First-principles data

DFT-r2SCAN gives cubic Sn₃NbN in Pm3̄m a volume per atom of 19.3 Å³/atom.
DFT-PBEsol gives Au9CuAg2 in Cmmm a volume per atom of 16.5 Å³/atom.
r²SCAN+D3(BJ) predicts that Ga7AlTeSe7 in P3m1 (at 2 GPa) has a volume per atom of 23.9 Å³/atom.
DFT-PBEsol predicts that hexagonal barium nickelate in P6₃mc (+1.5% biaxial strain in the (0001) plane) has a volume per atom of 13.4 Å³/atom. Measurements on unstrained BaNiO3 (P63mc) find a volume of 13.20 Å³/atom (diffraction).